Simulation summary

Sr₂HgB₂O₆ in R-3m, biaxial ε∥ = -2%, (0001) plane by HSE06@PBE => calculated minimum direct band gap 3.152 eV
W₂MoReSe₈ in Pm by optB88-vdW => near-Fermi-level density of states (DOS, window half-width ≈ 0.4 eV) 0.316 states/eV per atom
Pd2Ni2SiGe3 in Pm, -2% biaxial strain in the (001) plane by PBEsol => volume 14 Å³ per atom
ZnSnAs₂ in R3m by PBE => volume 26 Å³ per atom; vs expt.: ZnSnAs2 (I-42d): volume = 25.04 Å³/atom (diffraction)
fcc La in Fm-3m by r2SCAN => average band velocity magnitude at EF 4.139 10⁵ m/s
wurtzite ZnO in P63mc, +1.5% biaxial strain in the (0001) plane by GW (G0W0@PBE) => calculated minimum direct band gap 2.043 eV; vs expt.: unstrained ZnO (wurtzite, P63mc): band gap = 3.37 eV (bulk)
AgBiNb4O12 in P-1 by PBE => formation energy per atom -2.3 eV/atom
MgB₂Br₈ in P-3m1 by PBEsol+D3 => formation energy per atom -0.9 eV/atom
GaTa in Cmmm by PBEsol (remark: without LO-TO splitting) => ω_max(Γ) 244 cm⁻¹
TlMnF3 in Pm-3m by PBEsol (remark: not the ground state) => largest local magnetic moment (spin contribution) 4.455 μB; vs expt.: ordered moment = 4.9 μB (for Mn, neutron powder diffraction)
InGaSe₂ in P6₃mc, biaxial ε∥ = -1.5%, (0001) plane by PW91 => calculated bandgap energy 0.7 eV
InPO₄ in P3₁21, +4.5% [1-100]/[11-20] shear strain by r2SCAN (remark: doubtful) => harmonic mean of the directional hole effective masses 3.086 m_e
InGaSbAs in P3m1 by PBEsol => near-Fermi-level density of states (DOS, window half-width ≈ 0.2 eV) 0.130 states/eV per atom
TlGaSeTe in Fmmm, uniaxial [100] strain of +1% by PBE => harmonic mean of the directional hole effective masses 0.496 m_e, E(ε) − E(0) 0.542 meV atom⁻¹, uniaxial stress σ (positive in tension) 0.617 GPa
CoNiC2O6 in R-3, +0.8% biaxial strain in the (10-10) plane by PBE => largest local magnetic moment (spin contribution) 2.572 μB, E(ε) − E(0) 0.594 meV atom⁻¹, half-trace of the in-plane stress tensor (compression negative) 1.621 GPa
rock-salt SnS in Fm-3m by LDA => longitudinal acoustic velocity (polycrystalline average) 4.472 km/s, transverse sound velocity vt of the polycrystalline aggregate 2.461 km/s, Debye temperature ΘD from the average sound velocity 287.3 K; vs expt.: SnS (Pnma): longitudinal speed of sound = 3715 m/s (ultrasonic pulse echo), transverse speed of sound = 1701 m/s, or 1.701 km/s (ultrasonic pulse echo), Debye temperature = 190 K (effective lattice temperature seen by Sn, high-temperature region, 119Sn Mössbauer recoil-free fraction)
TiWSi4 in Amm2, -3.6% biaxial strain in the (001) plane by TPSS => volume 13 Å³ per atom
HfTaC2 in P4/mmm by PET-MAD-S 1.6 (machine-learned potential) (remark: without LO-TO splitting) => ω_max(Γ) 609 cm⁻¹
Ge2ZrSnO6 in R3m, +2% biaxial strain in the (10-10) plane by LAK => E(ε) − E(0) 5.755 meV atom⁻¹, half-trace of the in-plane stress tensor (compression negative) 3.468 GPa
Ba₂Sn in Pnma, uniaxial [001] strain of +4.5% by PBE => E(ε) − E(0) 7.866 meV atom⁻¹, uniaxial stress σ (positive in tension) 1.267 GPa
CaZn₃O₄ in P3m1 by PBEsol => volume 13 Å³ per atom
ErNbMo2 in P2/m by r2SCAN => total magnetic moment per atom 0.8 Bohr magnetons per atom
Ti₂Ni₂GeSi in P2₁/m, biaxial ε∥ = +1%, (010) plane by r2SCAN => d_max from Ni to its first coordination shell 3.030 Å, (010) out-of-plane strain -0.915 %
Sc3InN4 in Pm-3m, -2.4% biaxial strain in the (001) plane by PBE+D2 => harmonic mean of the directional hole effective masses 0.528 m_e